First-principles data

Within hybrid DFT (HSE06), monoclinic BaSiSe3 in C2/m is found to have a unit-cell edge length a of 11.53 Å, a lattice parameter b of 9.413 Å, a cell length c of 5.440 Å, a crystal density of 4.539 g/cm3, an average distance from each atom to its closest neighbor of 2.466 Å and a conventional unit cell angle β of 94.36 degrees.
Within DFT (r2SCAN), monoclinic In4Al3Sb7 in Cm is found to have a unit-cell edge length a of 19.67 Å, a lattice parameter b of 4.525 Å and a cell length c of 11.05 Å.
Within DFT (r2SCAN), C substituting for N in Ca2RhPdN in P4/mmm (1 in 6) is found to have a unit-cell edge length a of 4.972 Å, a cell length c of 3.760 Å, an average nearest-neighbor distance at the 2-coordinate dopant site of 1.834 Å and a relative change in mean atomic volume of 0.735 %.
monoclinic PdAg4Sn in C2/m was studied in DFT (r2SCAN), where its unit-cell edge length a equals 9.292 Å, its lattice parameter b equals 4.346 Å, its cell length c equals 5.598 Å, its crystal density equals 10.28 g/cm3, its average distance from each atom to its closest neighbor equals 2.770 Å and its conventional unit cell angle β equals 110.2 degrees.
Within DFT (PBEsol), hexagonal InAl2C in P63/mmc is found to have a unit-cell edge length a of 3.126 Å, a cell length c of 13.88 Å, a crystal density of 5.110 g/cm3, an average distance from each atom to its closest neighbor of 2.318 Å and a minimum nearest-neighbour distance of 2.079 Å.
Bi_Cu (site 1 of 3) in triclinic Cu2C3S3 in P-1 (dopant: Bi, 25%) was studied in DFT (r2SCAN), where its unit-cell edge length a equals 3.771 Å, its lattice parameter b equals 9.506 Å, its cell length c equals 8.463 Å, its average nearest-neighbor distance at the 4-coordinate dopant site equals 2.816 Å and its relative change in mean atomic volume equals 4.899 %.
orthorhombic PtCu3 in Fmmm was studied in DFT (PBEsol), where its unit-cell edge length a equals 5.235 Å, its lattice parameter b equals 5.239 Å, its cell length c equals 7.207 Å, its crystal density equals 12.96 g/cm3, its average distance from each atom to its closest neighbor equals 2.584 Å and its Cu–neighbour distance averaged over the 12 closest atoms equals 2.595 Å.
orthorhombic LiMnO4 in Cmcm was studied in DFT (r2SCAN), where its unit-cell edge length a equals 5.465 Å, its lattice parameter b equals 8.281 Å and its cell length c equals 6.301 Å. Experimentally, it has a = 5.514, b = 8.398, c = 6.359 Å (diffraction, on the paper's own axes).
Within DFT (r2SCAN), tetragonal YSi2 is found to have a unit-cell edge length a of 3.996 Å and a cell length c of 14.40 Å. When it is measured, a = 4.04, c = 13.42 Å (alpha-ThSi2 type).
orthorhombic MnFePtNi5 in Pmmm was studied in DFT (r2SCAN), where its unit-cell edge length a equals 3.583 Å, its lattice parameter b equals 5.108 Å and its cell length c equals 5.130 Å.
Within DFT (r2SCAN), Te_Sb in tetragonal B4PAsSb2 in I-42m (1 out of 8) is found to have a unit-cell edge length a of 4.959 Å, a cell length c of 9.927 Å, an average nearest-neighbor distance at the 4-coordinate dopant site of 2.256 Å and a relative change in mean atomic volume of 0.047 %.
Within DFT (r2SCAN), orthorhombic Zr3AlC in Cmcm is found to have a unit-cell edge length a of 3.409 Å, a lattice parameter b of 11.68 Å and a cell length c of 9.147 Å.
Within r2SCAN+rVV10, Co_As in monoclinic Sb2AsS2 in C2/m (1 out of 6) is found to have a unit-cell edge length a of 10.89 Å, a lattice parameter b of 3.970 Å, a cell length c of 12.32 Å, an average nearest-neighbor distance at the 3-coordinate dopant site of 2.355 Å and a relative change in mean atomic volume of -2.619 %.
Pt substituting for Si in Cr3Si in Pm-3n (1 in 8) was studied in DFT (r2SCAN), where its unit-cell edge length a equals 4.502 Å, its average nearest-neighbor distance at the 12-coordinate dopant site equals 2.573 Å and its relative change in mean atomic volume equals 1.490 %.
Within DFT (r2SCAN), W substituting for Zr in ZrPdAg in P4/nmm (1 in 8) is found to have a unit-cell edge length a of 3.363 Å, a cell length c of 9.486 Å, an average nearest-neighbor distance at the 14-coordinate dopant site of 3.056 Å and a relative change in mean atomic volume of -1.907 %.
In substituting for Ag in AgBC4N4 in P-43m (1 in 4) was studied in DFT (r2SCAN), where its unit-cell edge length a equals 5.906 Å, its average nearest-neighbor distance at the 4-coordinate dopant site equals 2.792 Å and its relative change in mean atomic volume equals 8.692 %.